Calculated properties

Lu₂UHfO₈ (lutetium uranium hafnium oxide) (I-4m2); HSE06; formation energy per atom: -3.53 eV per atom
Mg-Ti-Ru compound MgTi₆Ru₇ (R-3), (07-72) slab; r²SCAN; vacuum work function: 3.85 eV
MoGa₃₁Sn₇Sb₁₆AsTe₈ (Cm); r2SCAN+rVV10; mass density: 5.52 g/cc; energy above the convex hull of competing phases: 83 meV atom⁻¹; cohesive energy (E_coh): 3.15 eV per atom; DOS at the Fermi level: 0.00 per eV per atom
Ti₃NbVO₁₁ (titanium niobium vanadium oxide) (P2₁/m); r2SCAN+rVV10; formation energy per atom: -3.03 eV per atom
Pt5InSi (P4/mmm); r²SCAN; shear modulus: 75 GPa; Young's modulus (Y): 202 GPa
CsTa₂Se₄ (cesium tantalum selenide) (Pmmn); r²SCAN; mass density: 6.92 g/cc; energy above the convex hull of competing phases: -6 meV atom⁻¹; cohesive energy (E_coh): 4.96 eV per atom; DOS at the Fermi level: 0.38 per eV per atom
Rb17Na6InAl8F48 (Immm); r²SCAN; total magnetic moment per atom: 0.00 Bohr magnetons per atom
La2InAlTa2O10 (C2/c); r²SCAN; formation energy per atom: -3.18 eV per atom
Y₂S₃ (yttrium sulfide) (R-3c); r²SCAN; average volume per atom: 25.4 Å³ per atom; vs observed: Y2S3 (P21/m): volume 23.57 Å³/atom (293 K, diffraction)
spinel Lu₂MgS₄; r²SCAN; total magnetic moment per atom: 0.00 Bohr magnetons per atom
defect chalcopyrite HgGa₂S₄; the study of doping limits (r2SCAN+rVV10, against HSE06's band edges); n-type doping limit below the conduction band minimum: 0.26 eV
Ra₃Ba₄O₂(O₂)₅ (I4/mmm), (001) slab; HSE06, as a correction to r2SCAN; ionization energy of the lowest-energy surface (HSE06): 1.82 eV; electron affinity (EA) from the HSE06 hybrid functional: -0.92 eV
TaCoB₃ (tantalum cobalt boride) (Cmcm), (111) slab, spin-restricted; r²SCAN; vacuum work function: 4.58 eV
Ti2VC3 (P63/mmc); PBEsol; mass density: 5.34 g/cc; energy above the convex hull of competing phases: 40 meV atom⁻¹; DOS at the Fermi level: 0.55 per eV per atom
Ac₂MgO₄ (actinium magnesium oxide) (I4/mmm), Sr_Ac; the study of a defect (r2SCAN, against HSE06's band edges, with one trapped carrier's self-interaction removed); dopant formation energy at mid-gap: -0.30 eV
K₃Sc₇Zr₃S₁₅ (potassium scandium zirconium sulfide) (Cm); PBEsol; compression modulus: 49 GPa
Bi₂Sc₂In₂S₉ (bismuth scandium indium sulfide) (P2₁/m); r2SCAN with spin-orbit coupling; r2SCAN spin splitting at the valence band maximum: 0.000 meV; r²SCAN linear spin-splitting constant α_VBM: 0.00 eV Å; proportion of Rashba-type spin texture at the VB edge calculated with r²SCAN: 0.00 %; CBM spin splitting (r2SCAN): 0.000 meV; r2SCAN k-linear spin-splitting coefficient at the CBM: 0.00 eV Å
Mg4N2S (Pnma); HSE06; theoretical band gap: 3.10 eV
Pt4CdTlB2 (I-42m); PBEsol; total magnetic moment per atom: 0.00 Bohr magnetons per atom
CdTi4(AsO4)6 (R-3); DD-r2SCANH with spin-orbit coupling; theoretical band gap: 6.04 eV
MgCd₂ZnTe₄ (magnesium cadmium zinc telluride) (I-42m), V_Te⁰, Te-rich; r2SCAN+rVV10; formation enthalpy: 2.91 eV
B₃P (Pa-3); r²SCAN; shear modulus: 97 GPa; Young's modulus (Y): 239 GPa
Na-Ni-Bi compound NaNiBi (Pnma); r²SCAN; average volume per atom: 21.1 Å³ per atom
K2PbS2 (P31m); HSEsol; formation energy per atom: -0.89 eV per atom